Calculated properties

Calculations on the (001) surface plane of CuSSc2 (space group Cmcm) (11.2 Å film) with GGA-PBEsol yield a work function φ of 3.35 eV.

Calculations on a neutral Vac_Se center (site 1 of 4) in CrRbSe4Sn (space group Pm) (28-atom cell, from the pure elements) with r2SCAN+rVV10 (remark: doubtful: the cells may differ in a second way, such as a distortion that only some of them made, so their differences needn't come from the stated change) yield a formation enthalpy of 1.81 eV.

With DFT-LDA, we obtain for a neutral N_i center in AlCu4Sc (space group F-43m) (24-atom cell, from the pure elements) (remark: doubtful: it includes the strain energy of another functional's geometry) a formation enthalpy of -0.52 eV.

With HSE, we obtain for Bi2Ca2CsRb (space group P4mm) a cell length a of 5.496 Å, a c of 8.860 Å, a D_calc of 4.445 g/cc, a mean distance to the closest neighbouring atom of 3.471 Å and an average nearest-neighbor distance around Rb (CN = 14) of 4.333 Å.

With r2SCAN+SOC, we obtain for an Ag_Ti center in TiW7 (space group P-4m2) (1 in 4) a near-Fermi-level density of states (DOS, window half-width ≈ 0.4 eV) of 0.584 states/eV per atom.

With BEEF-vdW, we obtain for the (110) surface of MgRuRhSi (space group F-43m) (10.5 Å film) (remark: doubtful: it includes the strain energy of another functional's geometry) a surface energy σ of 1.76 J/m².

With GGA-PBEsol, we obtain for the (110) surface plane of Ba2NbO6Y (space group Fm-3m) (11.9 Å film) a calculated minimum direct band gap of 2.603 eV. When bulk Ba2NbO6Y (Fm-3m) is measured, the band gap is 3.8 eV (powder, diffuse reflectance).

Calculations on a two-dimensional crystal of SiTe3Y (space group P-31m) (1 layer) with r2SCAN+D3(BJ) yield an electron affinity of 4.64 eV.

Calculations on Al2AuCaPt (space group P4/nmm) with r²SCAN yield a volume per atom of 19.4 Å³/atom.

Calculations on the (001) surface plane of CuTa (space group P4/nmm) (15.1 Å film) with GGA-PBEsol yield a near-Fermi-level density of states (DOS, window half-width ≈ 0.2 eV) of 1.015 states/eV per atom.

Calculations on the (110) surface plane of In2Mg4N (space group I41/amd) (6.2 Å film) with GGA-PBEsol yield a work function φ of 3.75 eV.

Calculations on a Te_Ir center in arsenopyrite-type IrN2 (1 in 16) with r2SCAN+D3(BJ)-ATM yield a total spin magnetic moment of the cell of 1 μ_B and a maximum spin magnetic moment on a single atom of 0.220 μ_B.